DFT results

formula	space group	case	theory	remark	mean atomic volume [A^3/atom]	experiment
cubic LaOF	F-43m	-	BLYP	-	17	LaOF (R-3m): volume = 15.96 Å³/atom (diffraction)
Mg2ZnO3	P-3m1	-3.6% uniaxial strain along [0001]	r2SCAN	-	9	-
GaAl2P3	P3m1	-	PBE	-	21	-
Sc3CoC4	Immm	-2% uniaxial strain along [100]	r2SCAN	-	11	unstrained Sc3CoC4 (Immm): volume = 11.11 Å³/atom (293 K, diffraction)
ZrNb3	Cmmm	-1.2% biaxial strain in the (001) plane	PBEsol	-	18	-
Pt3NiGeSi3	Pm	at 16 GPa	PBE	-	14	-
MgAl2HfO6	Pmma	Pmma order with 33% unlike pairs	PBE	-	10	-
CdHgS2	P3m1	-	Stillinger-Weber (force field)	-	25	-
Cd2TiGeO6	R3	+1% biaxial strain in the (0001) plane	PBE	-	12	-
W5Mo2	Fmmm	+2.4% uniaxial strain along [010]	EAM (force field)	-	16	-
LiAuBr2	R-3m	-	PBEsol	-	22	-
Ga3P2As	Imm2	+2.4% uniaxial strain along [001]	PET-OMAD-S+D3(BJ) (machine-learned potential)	-	20	-
scacchite (MnCl2)	R-3m	-	rev-vdW-DF2	not the ground state	22	-
HfZrGe2O8	I-4	+2% biaxial strain in the (100) plane	MACE-MPA-0 (machine-learned potential)	-	11	-
HfZrNbN3	I4mm	+1% biaxial strain in the (110) plane	PBEsol	-	11	-
CoNiIn2	P4/mmm	-	LDA	-	14	-
PbLa2HfO6	P21/c	-	MACE-MPA-0 (machine-learned potential)	-	16	-
Ag2InGaSe4	I-4	-	r2SCAN	-	26	-
MgGeO2	P4/nmm	-	LDA	-	13	-
Ti2PtNiGe2	P-4m2	-	PBEsol	-	16	-
Nb2Ta3Ru3	R-3m	at 12 GPa	PBE	-	16	-
As2AlB3N6	P3m1	at 2 GPa	GFN1-xTB (tight binding)	-	10	-
W2GeSi3	Cm	+1% uniaxial strain along [001]	PBEsol	-	14	-
Cd3ZnS3Se	Pm	+2.25% uniaxial strain along [010]	PBEsol	-	24	-